{"compound": "BaMg2Sb2", "space_group": "P-3m1", "method": "PBE", "density [g/cm3]": 4.327, "mean NN distance [Å]": 3.044, "a-axis lattice constant [Å]": 4.817, "c-axis lattice parameter [Å]": 8.201, "mean Sb-site bond distance (CN = 4) [Å]": 2.920, "measured": "density = 4.47 g/cm³ (Al2CaSi2 type, X-ray density), a = 4.77, c = 8.1 Å (diffraction)"}